* monoclinic NaLiMn3Te4 in No. 8: PET-OMat-S (machine-learned potential) mean atomic volume 30.0 A^3/atom
* tetragonal Mg2LaZn2 in No. 139: PET-OMat-S (machine-learned potential) mean atomic volume 23.2 A^3/atom
* triclinic Cu3Nb2O8 in No. 2: HSE06 (remark: not the ground state) mean atomic volume 11.6 A^3/atom
* orthorhombic Be2CdSe3 in No. 43: r2SCAN mean atomic volume 20.5 A^3/atom
* tetragonal VRu3Si2 in No. 123: MACE-MPA-0 (machine-learned potential) mean atomic volume 12.9 A^3/atom
* Ti2CrIr in Fm-3m: PBEsol mean atomic volume 13.9 A^3/atom
* triclinic Ag3Ga2AlSeS5 in No. 1: r2SCAN mean atomic volume 21.9 A^3/atom
* monoclinic La8P4SeS2 in No. 12: r²SCAN+D4 mean atomic volume 28.6 A^3/atom
* orthorhombic Mo2WNi3P3 in No. 38: MACE-MPA-0 (machine-learned potential) mean atomic volume 12.1 A^3/atom
* B2Si2Ge2AsP in P-4: PBEsol mean atomic volume 16.4 A^3/atom
* hexagonal VIr3 in No. 194: r2SCAN mean atomic volume 13.8 A^3/atom; vs measured: VIr3 (Pm-3m): volume = 13.83 Å³/atom (diffraction)
* BaSrCa6Se8 in Imm2: PET-OMat-S (machine-learned potential) mean atomic volume 28.7 A^3/atom
* orthorhombic Fr2Ni3Te4 in No. 69: r2SCAN mean atomic volume 33.1 A^3/atom
* tetragonal TaNbW4Mo10 in No. 123: HSE06 mean atomic volume 15.8 A^3/atom
* monoclinic FeAsP in No. 10: MS0 mean atomic volume 13.7 A^3/atom
* monoclinic HgIn4Sb4Se in No. 8: optPBE-vdW mean atomic volume 36.0 A^3/atom
* LaWO4 in C2/c: r2SCAN mean atomic volume 13.6 A^3/atom
* NiTi in P21/m: PET-MAD-S 1.6 (machine-learned potential) mean atomic volume 13.6 A^3/atom; vs measured: volume = 13.68 Å³/atom (diffraction)
* tetragonal V4FeS4 in No. 87: MACE-MPA-0 (machine-learned potential) mean atomic volume 13.7 A^3/atom
* monoclinic InAl2N3 in No. 9: PET-OMat-S (machine-learned potential) mean atomic volume 12.2 A^3/atom
* orthorhombic ordered Sn0.5Ge0.5C in No. 38: vdW-DF3-opt1 mean atomic volume 19.1 A^3/atom
* orthorhombic Ag2CdSiTe4 in No. 42: PET-OMat-S (machine-learned potential) mean atomic volume 32.4 A^3/atom
* orthorhombic BaAg2Te2 in No. 62: PET-MAD-S 1.6 (machine-learned potential) mean atomic volume 30.3 A^3/atom
* Au4Al in I4/m: r2SCAN mean atomic volume 16.9 A^3/atom; vs measured: Au4Al (P213): volume = 16.59 Å³/atom (diffraction)
* monoclinic Sm2Mo2C3 in No. 12: PET-OMat-S (machine-learned potential) mean atomic volume 15.7 A^3/atom
* monoclinic HfZrMo4O16 in No. 5: PBEsol mean atomic volume 12.8 A^3/atom
* orthorhombic CaMg5ZnCu in No. 44: HSEsol mean atomic volume 22.0 A^3/atom
* orthorhombic Mn3Re3Cd2Ge4 in No. 65: PBEsol mean atomic volume 16.8 A^3/atom
* monoclinic ZrSnS4 in No. 11: LDA mean atomic volume 21.4 A^3/atom
* monoclinic Hf2SnS5Se in No. 8: rVV10 mean atomic volume 23.9 A^3/atom
* tetragonal Sr2SiO4 in No. 139: rigid-ion Morse (force field) mean atomic volume 12.5 A^3/atom
* monoclinic NaGeF2Br in No. 11: HSE06 mean atomic volume 19.7 A^3/atom